Calculated properties

Formula, Symmetry, Case, Theory, Result, expt.
Bi3Se4, "R-3m, No. 166", +2% uniaxial strain along [0001], r2SCAN+D3(BJ), lattice parameter along the a axis 4.304 Å; cell parameter along the c axis 38.52 Å; crystallographic density D_x 7.602 g/cm3; mean nearest-neighbour (NN) spacing 2.902 Å; shortest Se nearest-neighbour distance 2.847 Å; longest Se bond length in the first coordination shell 3.179 Å, "unstrained Bi3Se4 (rhombohedral, related to tetradymite, R-3m): a = 4.23, c = 40.5 Å (hexagonal axes, electron diffraction)"
Cd2Hg3ZnSe6, Cm, at 4 GPa, HSE06, lattice parameter along the a axis 15.61 Å; b-axis lattice constant 4.199 Å; cell parameter along the c axis 10.05 Å; crystallographic density D_x 7.145 g/cm3; mean nearest-neighbour (NN) spacing 2.548 Å; mean Se-site bond distance (CN = 4) 2.583 Å, -
C8H8OS2, "P-1, No. 2", +1.5% biaxial strain in the (001) plane, r2SCAN+D3(BJ), lattice parameter along the a axis 6.846 Å; b-axis lattice constant 7.948 Å; cell parameter along the c axis 8.048 Å; crystallographic density D_x 1.539 g/cm3; mean nearest-neighbour (NN) spacing 1.213 Å; shortest C nearest-neighbour distance 1.088 Å, -
Zr6C3N, C2, -, r2SCAN, lattice parameter along the a axis 5.722 Å; b-axis lattice constant 10.00 Å; cell parameter along the c axis 5.720 Å; crystallographic density D_x 6.405 g/cm3; mean nearest-neighbour (NN) spacing 2.275 Å; lattice angle β of the conventional cell 108.9 deg, -
orthorhombic antiperovskite Ca3SiO, "Pnma, No. 62", at 4.5 GPa, HSE06, lattice parameter along the a axis 6.518 Å; b-axis lattice constant 9.222 Å; cell parameter along the c axis 6.538 Å; crystallographic density D_x 2.777 g/cm3; mean nearest-neighbour (NN) spacing 2.464 Å; shortest Si nearest-neighbour distance 3.066 Å, "Ca3SiO (Pnma): a = 6.666, b = 9.426, c = 6.676 Å (diffraction, on the paper's own axes)"
Fe5RhPt2, "I4/mmm, No. 139", +2% biaxial strain in the (001) plane, PBEsol, lattice parameter along the a axis 5.372 Å; cell parameter along the c axis 7.134 Å; crystallographic density D_x 12.46 g/cm3; mean nearest-neighbour (NN) spacing 2.605 Å; shortest Fe nearest-neighbour distance 2.605 Å; longest Fe bond length in the first coordination shell 2.686 Å, -
C6H6N4O2, "P-1, No. 2", at 6 GPa, HSE06+D3, lattice parameter along the a axis 4.754 Å; b-axis lattice constant 6.687 Å; cell parameter along the c axis 9.327 Å; crystallographic density D_x 2.010 g/cm3; mean nearest-neighbour (NN) spacing 1.150 Å; shortest N nearest-neighbour distance 1.010 Å, "C6H6N4O2 (P-1): a = 5.025, b = 7.098, c = 10.12 Å (single crystal, 153 K, single-crystal diffraction, on the paper's own axes)"
CoNi2Ga, "P4/mmm, No. 123", -1% biaxial strain in the (001) plane, r2SCAN, lattice parameter along the a axis 3.573 Å; cell parameter along the c axis 3.523 Å; crystallographic density D_x 9.085 g/cm3; mean nearest-neighbour (NN) spacing 2.509 Å; shortest Co nearest-neighbour distance 2.509 Å; longest Co bond length in the first coordination shell 2.526 Å, -
PbHfS3, R3c, -, HSE06, lattice parameter along the a axis 6.918 Å; cell parameter along the c axis 17.20 Å; crystallographic density D_x 6.733 g/cm3; mean nearest-neighbour (NN) spacing 2.582 Å; shortest Pb nearest-neighbour distance 2.951 Å; longest Pb bond length in the first coordination shell 2.964 Å, "PbHfS3 (orthorhombic, Pnma): density = 6.84 g/cm³ (X-ray density)"
Ge2SnC2, "Imm2, No. 44", -, r2SCAN+rVV10, lattice parameter along the a axis 3.044 Å; b-axis lattice constant 3.429 Å; cell parameter along the c axis 31.41 Å; crystallographic density D_x 5.834 g/cm3; mean nearest-neighbour (NN) spacing 2.011 Å, -
wurtzite Si0.5Ge0.5, "P63mc, No. 186", -, r2SCAN, lattice parameter along the a axis 3.904 Å; cell parameter along the c axis 6.452 Å; crystallographic density D_x 3.928 g/cm3; mean nearest-neighbour (NN) spacing 2.396 Å, -
Ba4Hf3S10, "I4/mmm, No. 139", -, r2SCAN, lattice parameter along the a axis 4.973 Å; cell parameter along the c axis 35.57 Å; crystallographic density D_x 5.306 g/cm3; mean nearest-neighbour (NN) spacing 2.677 Å; shortest Ba nearest-neighbour distance 3.119 Å; longest Ba bond length in the first coordination shell 3.548 Å, -
Nb3MoC2N2, "P3m1, No. 156", -, r2SCAN, lattice parameter along the a axis 2.994 Å; cell parameter along the c axis 11.02 Å; crystallographic density D_x 8.280 g/cm3; mean nearest-neighbour (NN) spacing 2.180 Å, -
NaPdAu3C6N6, "P312, No. 149", at 4 GPa, r2SCAN, lattice parameter along the a axis 5.942 Å; cell parameter along the c axis 8.301 Å; crystallographic density D_x 5.733 g/cm3; mean nearest-neighbour (NN) spacing 1.442 Å; shortest Pd nearest-neighbour distance 2.153 Å; longest Pd bond length in the first coordination shell 2.153 Å, -
CaGeTe2, Fd-3m, -, r2SCAN, lattice parameter along the a axis 12.43 Å; crystallographic density D_x 5.091 g/cm3; mean nearest-neighbour (NN) spacing 3.075 Å, -
SnPtS4, "P3m1, No. 156", -2% biaxial strain in the (0001) plane, rev-vdW-DF2, lattice parameter along the a axis 3.549 Å; cell parameter along the c axis 11.40 Å; crystallographic density D_x 5.904 g/cm3; mean nearest-neighbour (NN) spacing 2.476 Å; shortest Pt nearest-neighbour distance 2.396 Å; longest Pt bond length in the first coordination shell 2.399 Å, -
scheelite scandium vanadate, -, -1% biaxial strain in the (001) plane, HSE06, lattice parameter along the a axis 4.800 Å; cell parameter along the c axis 10.76 Å; crystallographic density D_x 4.284 g/cm3; mean nearest-neighbour (NN) spacing 1.789 Å; shortest V nearest-neighbour distance 1.713 Å; longest V bond length in the first coordination shell 1.713 Å, unstrained ScVO4 (I41/amd): density = 3600 kg/m³
PtSSe, P3m1, -, r2SCAN+D3(BJ), lattice parameter along the a axis 3.636 Å; cell parameter along the c axis 20.77 Å; crystallographic density D_x 8.552 g/cm3; mean nearest-neighbour (NN) spacing 2.445 Å; shortest Se nearest-neighbour distance 2.485 Å; longest Se bond length in the first coordination shell 2.493 Å, -
Sr2Au3AlGe4, "P-4m2, No. 115", -0.8% uniaxial strain along [001], r2SCAN, lattice parameter along the a axis 4.378 Å; cell parameter along the c axis 11.05 Å; crystallographic density D_x 8.498 g/cm3; mean nearest-neighbour (NN) spacing 2.743 Å; shortest Al nearest-neighbour distance 2.656 Å; longest Al bond length in the first coordination shell 2.656 Å, -
CrSn2, P6222, -1.5% biaxial strain in the (0001) plane, PBEsol, lattice parameter along the a axis 5.157 Å; cell parameter along the c axis 7.477 Å; crystallographic density D_x 8.372 g/cm3; mean nearest-neighbour (NN) spacing 2.894 Å; shortest Sn nearest-neighbour distance 2.894 Å; longest Sn bond length in the first coordination shell 3.050 Å, -
Sc2NiAlO6, R3, -, r2SCAN, lattice parameter along the a axis 5.109 Å; cell parameter along the c axis 13.31 Å; crystallographic density D_x 4.495 g/cm3; mean nearest-neighbour (NN) spacing 1.940 Å, -
Pt8Sn, "I4/mmm, No. 139", +1.6% biaxial strain in the (110) plane, r2SCAN, lattice parameter along the a axis 8.393 Å; cell parameter along the c axis 4.059 Å; crystallographic density D_x 19.52 g/cm3; mean nearest-neighbour (NN) spacing 2.793 Å; shortest Sn nearest-neighbour distance 2.796 Å; longest Sn bond length in the first coordination shell 2.867 Å, -
Ag2CdSnSe3Te, "Cm, No. 8", -, r2SCAN, lattice parameter along the a axis 8.732 Å; b-axis lattice constant 8.585 Å; cell parameter along the c axis 7.610 Å; crystallographic density D_x 5.728 g/cm3; mean nearest-neighbour (NN) spacing 2.628 Å, -
magnesium phosphide (Mg3P2), "C2/m, No. 12", -1.6% biaxial strain in the (001) plane, HSE06, lattice parameter along the a axis 15.46 Å; b-axis lattice constant 3.923 Å; cell parameter along the c axis 9.738 Å; crystallographic density D_x 2.310 g/cm3; mean nearest-neighbour (NN) spacing 2.514 Å; shortest Mg nearest-neighbour distance 2.437 Å, unstrained Mg3P2 (Ia-3): density = 2.05 g/cm³
C2H4N2S2, "P21/c, No. 14", at 2 GPa, r2SCAN+D3(BJ), lattice parameter along the a axis 3.707 Å; b-axis lattice constant 7.480 Å; cell parameter along the c axis 8.057 Å; crystallographic density D_x 1.839 g/cm3; mean nearest-neighbour (NN) spacing 1.179 Å; shortest N nearest-neighbour distance 1.032 Å, -
Cs2TlCl5, "I4mm, No. 107", -, HSE06, lattice parameter along the a axis 7.911 Å; cell parameter along the c axis 9.874 Å; crystallographic density D_x 3.479 g/cm3; mean nearest-neighbour (NN) spacing 2.803 Å, -
Co2HfSi2, I4/mmm, -, r2SCAN, lattice parameter along the a axis 3.698 Å; cell parameter along the c axis 9.534 Å; crystallographic density D_x 8.980 g/cm3; mean nearest-neighbour (NN) spacing 2.346 Å, -
CaPb2SnTe3S, Pm, -, r2SCAN, lattice parameter along the a axis 7.812 Å; b-axis lattice constant 4.446 Å; cell parameter along the c axis 7.842 Å; crystallographic density D_x 6.358 g/cm3; mean nearest-neighbour (NN) spacing 3.013 Å; lattice angle β of the conventional cell 108.6 deg, -
Pt3Ni5Ge3Si5, "Cm, No. 8", at 9 GPa, r2SCAN, lattice parameter along the a axis 10.57 Å; b-axis lattice constant 6.837 Å; cell parameter along the c axis 7.802 Å; crystallographic density D_x 9.844 g/cm3; mean nearest-neighbour (NN) spacing 2.310 Å; shortest Pt nearest-neighbour distance 2.368 Å, -
Pb3Ti2SnO9, "Cm, No. 8", -1.5% uniaxial strain along [001], r2SCAN, lattice parameter along the a axis 10.00 Å; b-axis lattice constant 5.653 Å; cell parameter along the c axis 6.838 Å; crystallographic density D_x 8.420 g/cm3; mean nearest-neighbour (NN) spacing 2.033 Å; shortest Sn nearest-neighbour distance 2.003 Å, -
ordered CdSe0.25Te0.25S0.5, "Amm2, No. 38", -0.8% biaxial strain in the (100) plane, r2SCAN, lattice parameter along the a axis 4.366 Å; b-axis lattice constant 8.592 Å; cell parameter along the c axis 12.10 Å; crystallographic density D_x 5.272 g/cm3; mean nearest-neighbour (NN) spacing 2.600 Å; shortest Se nearest-neighbour distance 2.654 Å, -
Ta5VCo10, "Immm, No. 71", +3% biaxial strain in the (001) plane, PBEsol, lattice parameter along the a axis 6.929 Å; b-axis lattice constant 7.917 Å; cell parameter along the c axis 7.447 Å; crystallographic density D_x 12.56 g/cm3; mean nearest-neighbour (NN) spacing 2.484 Å; shortest V nearest-neighbour distance 2.458 Å, -